C15 LuIr2 (100) on ferroelectric orthorhombic ZrO2 (100) was studied in r2SCAN+rVV10 with HSE06 band edges (remark: this method failed a lab check: a barrier's change between two metals on one substrate), where its n-type Schottky barrier equals 1.31 eV and its p-type Schottky barrier equals 4.19 eV.

Within r2SCAN+rVV10, I-4 ZnIn2Se4(001) on I4mm BaSrTi2O6(110) [perovskite (100)], fit 2 is found to have a W_sep of 1.14 J/m^2, a shortest nearest-neighbor distance across the interface of 2.22 Å and an interface dipole of 0.273 eV.

Within r2SCAN+rVV10 with HSE06 band edges, an orthorhombic CsS (011)/hexagonal WSe2 (0001) heterostructure is found to have a valence band step from WSe2 to CsS of 0.859 eV and a conduction band step from WSe2 to CsS of 2.15 eV.

an orthorhombic ScAlN2 (010) [wurtzite (10-10)]/cubic InP (110) heterostructure was studied in r2SCAN+rVV10 with HSE06 band edges, where its valence band step from InP to ScAlN2 equals -1.69 eV and its conduction band step from InP to ScAlN2 equals 1.13 eV.

When BaBiO3 (C2/m) is measured, the volume is 16.51 Å³/atom (diffraction). Within r2SCAN meta-GGA, cubic perovskite BaBiO3 is found to have an atomic volume of 16.7 Å^3/atom.

a D03 Fe3Al (100)/AuCu3-type TmIn3 (100) stack was studied in r2SCAN+rVV10, where its W_sep equals 2.74 J/m^2, its shortest nearest-neighbor distance across the interface equals 2.65 Å and its contact potential difference equals -0.202 eV.

Within HSE06 with spin–orbit coupling, Ge/Si0.96875Sn0.03125 on Ge(110) is found to have a conduction band step from Ge to Si0.96875Sn0.03125 of -0.419 eV, a valence band step from Si0.96875Sn0.03125 to Ge of 0.503 eV, a calculated bandgap of Ge of 0.716 eV and a calculated bandgap of Si0.96875Sn0.03125 of 0.800 eV.

Within r2SCAN+rVV10 with HSE06 band edges, Ibam SiS2(010) on P-4m2 AlGaAs2(001) [zincblende (100)] is found to have a valence band step from AlGaAs2 to SiS2 of -2.41 eV and a conduction band step from AlGaAs2 to SiS2 of -0.281 eV.